Compound, Space group, System, Method, Remark, Result, measured
ordered W0.5Mo0.5Co3, P-6m2, -, GGA-PBEsol, -, average volume per atom 11.1 Å³/atom, -
Y2HfTiO7, Cm, under an applied pressure of 5 GPa, r²SCAN0, -, calculated minimum direct band gap 5.465 eV, -
TaMo3S8, Pmm2, -, GFN1-xTB (tight binding), doubtful: it relaxed to a cell whose proportions differ from the given one's by over 8%, lowest zone-center optical phonon frequency (negative if imaginary) 20.38 cm^-1, -
Pt3Pd, Cmmm, "under uniaxial strain of +1% in the [100] direction, other dimensions fixed", EAM (force field), -, E(ε) − E(0) 1.689 meV per atom; uniaxial stress (tension positive) 3.508 GPa, -
tetragonal cesium superoxide, -, under an applied pressure of 6 GPa, r²SCAN, -, electronic DOS in a window of about ±0.2 eV centered on the Fermi energy 2.045 states/eV per atom; Fermi velocity averaged over the Fermi surface 1.137 10⁵ m/s, -
Y2In3N5, R-3m, -, MACE-MPA-0 (machine-learned potential), -, average volume per atom 13.8 Å³/atom, -
PdCoB, Fmmm, -, PET-OMat-S (machine-learned potential), -, lowest zone-center optical phonon frequency (negative if imaginary) -170.4 cm^-1, -
VNi2AlO6, R3, -, MACE-MPA-0 (machine-learned potential), -, incompressibility 193 GPa, -
VTaC2, P-6, at 10 GPa, GGA-PBEsol, -, average volume per atom 10.1 Å³/atom, -
WPtS2Te2, P-6m2, -, PBE+D3(BJ), -, electronic DOS in a window of about ±0.2 eV centered on the Fermi energy 0.549 states/eV per atom, -
AlB2N3, Amm2, under an applied pressure of 3 GPa, HSE06@PBE, -, calculated energy gap 3.56 eV, -
Si3Ge5, Cm, -, GFN1-xTB (tight binding), -, average volume per atom 23.4 Å³/atom, -
B2 TiPd, Pm-3m, -, GGA-PBE, -, average volume per atom 16.0 Å³/atom, volume = 16.08 Å³/atom (diffraction)
PbC3O8, Immm, -, GGA-PBEsol, doubtful, electronic DOS in a window of about ±0.4 eV centered on the Fermi energy 0.314 states/eV per atom, -
WTiO4, Cmmm, +3.6% [100] uniaxial strain, r²SCAN, -, electronic DOS in a window of about ±0.2 eV centered on the Fermi energy 0.636 states/eV per atom, -
orthorhombic CrVO4, Cmcm, -1.5% uniaxial strain along [001], GGA-PBE, -, length of lattice vector a 5.604 Å; cell length b 8.377 Å; c lattice constant 6.012 Å; crystal density 3.929 g/cc; ⟨dNN⟩ 1.764 Å; minimum first-shell coordination distance d_min of O 1.668 Å, "CrVO4 (Cmcm): a = 5.589, b = 8.252, c = 5.993 Å (on the paper's own axes)"